Simulation summary

HSE12s predicts that hexagonal Au3Zn (space group P-6m2) (remark: without LO-TO splitting) has a maximum zone-center phonon frequency (no LO-TO splitting) of 192 cm⁻¹.
r²SCAN gives MgZnSe2 (space group P-4m2) (at 3 GPa) a computed smallest direct gap of 2.634 eV.
PET-OMAD-S (machine-learned potential) predicts that V2MoRu (space group P4/mmm) has a second-order elastic constant C44 of 86.03 GPa, a VRH Poisson's ratio of 0.309, a longitudinal acoustic velocity (polycrystalline average) of 6.406 km/s, a polycrystalline shear wave velocity of 3.368 km/s and a θD from elastic constants of 470.9 K.
GGA-PBEsol predicts that tetragonal PtAu2In (space group I-4m2) has a second-order elastic constant C13 of 149.6 GPa, a second-order elastic constant C33 of 204.2 GPa, a second-order elastic constant C44 of 26.20 GPa, a direction-averaged ωp of 6.679 eV, an ωp (basal plane) of 5.817 eV and an unscreened plasma frequency along c of 8.132 eV.
HSEsol predicts that InZnRhO4 (space group Imma) has a bulk modulus B of 188 GPa.
PET-MAD-S 1.6+D3(BJ) (machine-learned potential) gives rhombohedral Sr2CuO2Cl (space group R-3m) (remark: without LO-TO splitting) a maximum zone-center phonon frequency (no LO-TO splitting) of 649 cm⁻¹.
DD-PBE0 gives CaRuCdH6 (space group Cm) a computed energy band gap of 4.21 eV.
HSE predicts that orthorhombic SnSi3 (space group Imm2) (+0.8% [001] uniaxial strain) (remark: without LO-TO splitting) has a maximum zone-center phonon frequency (no LO-TO splitting) of 476 cm⁻¹.
SevenNet-l3i5 (machine-learned potential) predicts that LaPtGa2Al (space group Imm2) has a lowest optical phonon frequency at Γ (imaginary shown as negative) of 46.52 cm⁻¹.
r²SCAN gives tetragonal AgPtNiZn (space group I-4m2) (in the unit cell of MgPtNiZn) an average nearest-neighbor distance ⟨dNN⟩ of 2.633 Å and a mean distance between the silver site and the 12 closest atoms of 2.696 Å.
GGA-PBEsol predicts that orthorhombic ZrPtZn (space group Cmcm) has a volume of 17.0 Å³ per atom.
AM05 gives BaAg2Al (space group R-3m) a mean density of states in a window of roughly ±0.2 eV centred on EF of 0.562 states/eV per atom and a ⟨vF⟩ of 5.663 10⁵ m/s.
PET-OMat-S (machine-learned potential) predicts that orthorhombic Al3PAs2 (space group Imm2) (remark: without LO-TO splitting) has a maximum zone-center phonon frequency (no LO-TO splitting) of 409 cm⁻¹.
HSE06+D3 gives TiSe2Br2 (space group C2/m) a computed smallest direct gap of 1.805 eV.
r2SCAN+rVV10 gives Hg8SeTe7 (space group P3m1) a ΔHf of -0.15 eV atom⁻¹.
rMS-RPBEl predicts that wurtzite GaP (biaxially strained by +3% in the (11-20) plane, cell otherwise fixed) (remark: doubtful: the cell may not be fully relaxed) has an E_strain of 25.20 meV per atom and a mean in-plane stress σ∥ (positive = tensile) of 5.574 GPa.
HSE predicts that elpasolite Cs2NaScBr6 has a ΔHf of -2.00 eV atom⁻¹.
PBEsol+SOC gives tetragonal AgAlSiS4 (space group I-4) a computed energy band gap of 2.64 eV.
HLE17 gives tetragonal Be2CdHgSe4 (space group I-4) a computed smallest direct gap of 1.996 eV.
HSE gives orthorhombic TiWN (space group Imma) a ΔHf of -0.78 eV atom⁻¹.
r²SCAN predicts that vacancy-ordered double perovskite Cs2HfCl6 has a ΔHf of -2.35 eV atom⁻¹.
DD-r2SCANH predicts that GaAl2N3 (space group Imm2) (+0.75% uniaxial strain along [001]) has a computed energy band gap of 5.24 eV. In the lab, GaAl2N3 (alloy, P63mc) shows a band gap of 4.87 eV (film, optical transmittance and reflectance).
r2SCAN+D3(BJ) predicts that monoclinic NaHClBr (space group Cm) (-0.75% equibiaxial strain in (100)) has an E_strain of -0.030 meV per atom and a mean in-plane stress σ∥ (positive = tensile) of 0.039 GPa.
LDA (VWN) predicts that trigonal Hf2PtS4Se2 (space group P3m1) has a computed smallest direct gap of 1.099 eV.